formula  symmetry  system  method  remark  result  lab value
Bi2Se3  -  atomically thin sheet  PBE+D3(BJ)  -  valence band maximum below the vacuum level 5.94 eV  -
ZrSiO4  I41/amd  +1% biaxial strain in the (100) plane  PET-OMAD-S (machine-learned potential)  -  atomic volume 11.1 A^3/atom  unstrained ZrSiO4 (I41/amd): volume = 10.97 Å³/atom (diffraction)
Ge3Si11  R3m  ε = +1% along [0001], all other strain components zero  revTPSS  -  elastic strain energy 1.140 meV per atom; σ (uniaxial, tension positive) 1.806 GPa  -
rock-salt CrN  Fm-3m  -  LDA (VWN)  not the ground state  net magnetization 0.73 μB/atom  -
Cd6S5Se  Cm  ε_biax = +2% in the (001) plane  HSE06@PBE  -  calculated minimum direct energy gap 1.840 eV  -
PtCoAl2  P4/mmm  -  PBEsol  -  lowest Γ-point phonon frequency excluding acoustic modes (imaginary reported as negative) 126.8 cm^-1  -
Sn2Si2SO7  Cm  -  SevenNet-l3i5 (machine-learned potential)  -  bulk modulus B 56 GPa  -
CoPd3Ni2  C2/m  -4.5% strain applied along the [001] axis  LDA  -  atomic volume 12.2 A^3/atom  -
double perovskite Cs2NaBiI6  -  biaxially strained by +1.5% in the (111) plane, cell otherwise fixed  PET-MAD-S 1.6 (machine-learned potential)  -  elastic strain energy 1.952 meV per atom; average in-plane normal stress (+ tensile, − compressive) 0.416 GPa  -
NbVReWS8  Pmm2  -  LDA  -  electronic DOS in a window of about ±0.4 eV centered on the Fermi energy 0.512 states/eV per atom  -
Ru3Si  Fm-3m  -  PBEsol  -  net magnetization 0.39 μB/atom  -
ZnGeN2  R3m  ε_biax = -1.6% in the (0001) plane  LDA  -  out-of-plane strain normal to (0001) 0.902 %  -